MS0 run on Tl₂SnCd₂Te₄ (C2/m) finished: harmonic mean of the directional hole effective masses = 0.294 m_e
HSE06 run on In₄GaP₂Sb₃ (R3m), +2% biaxial strain in (0001), no Poisson relaxation finished: strain energy per atom = 9.064 meV per atom, average in-plane normal stress (+ tensile, − compressive) = 2.328 GPa
DD-RSH-CAM run on zinc monoxide (ZnO) (F4̄3m), -1.6% uniaxial deformation along [110] finished: computed band-gap energy = 3.74 eV [observed: unstrained ZnO (zinc blende, F-43m): band gap 3.27 eV]
MACE-MPA-0 (machine-learned potential) run on BaSbO₃ (R3) finished: E_f = -2.07 eV per atom
r2SCAN-L run on Hf2Nb3V3S12 (P1) (remark: doubtful) finished: electron band mass = 1.38 m_e
GGA-PBEsol run on Nb4B2SnP (P-6m2) finished: E_f = -0.71 eV per atom
BEEF-vdW run on Si₃Se₄ (C2/m) finished: D(E) averaged from about 0.2 eV below to about 0.2 eV above EF = 0.296 states/eV per atom
r²SCAN run on Y2InCu3O6 (C2/m), at 12 GPa finished: wavenumber of the lowest-lying optical phonon at the Brillouin zone centre (negative if imaginary) = -74.38 cm⁻¹, orientationally averaged electronic relative permittivity εr,∞ = 4.892, isotropically averaged refractive index n(λ → ∞) = 2.212
HSE12 run on GeTiO₄ (Cc) finished: V/N = 21.4 Å³ per atom
LDA+SOC run on Cs2NaIrCl6 (P-3m1) (remark: doubtful) finished: electron band mass = 1.52 m_e
r²SCAN run on LaAg4In2 (I4/mmm) finished: phonon contribution to the basal-plane electrical resistivity at 300 K = 28.98 μΩ·cm, c-axis ρe-ph at 300 K = 20.88 μΩ·cm, electron-phonon coupling parameter = 0.421, average distance an electron travels between collisions at 300 K = 7.248 nm
rVV10 run on Li₂TeIBr₅ (Cm) finished: E_f = -1.14 eV per atom
GGA-PBEsol run on Sc₂CdSi₂ (P4/mbm) finished: electrical resistivity at 300 K = 25.9 μΩ·cm
GGA-PBEsol run on InB₃N₄ (Cm) finished: electron band mass = 0.38 m_e
r²SCAN run on In₄BP₅ (I4̄m2) (remark: without LO-TO splitting) finished: highest phonon wavenumber at q = 0 (without LO–TO splitting) = 586 cm⁻¹
rVV10 run on Ta₂Se (P4/nmm), -2.4% uniaxial deformation along [110] finished: V/N = 19.6 Å³ per atom [observed: unstrained Ta2Se (P4/nmm): volume 18.67 Å³/atom (diffraction)]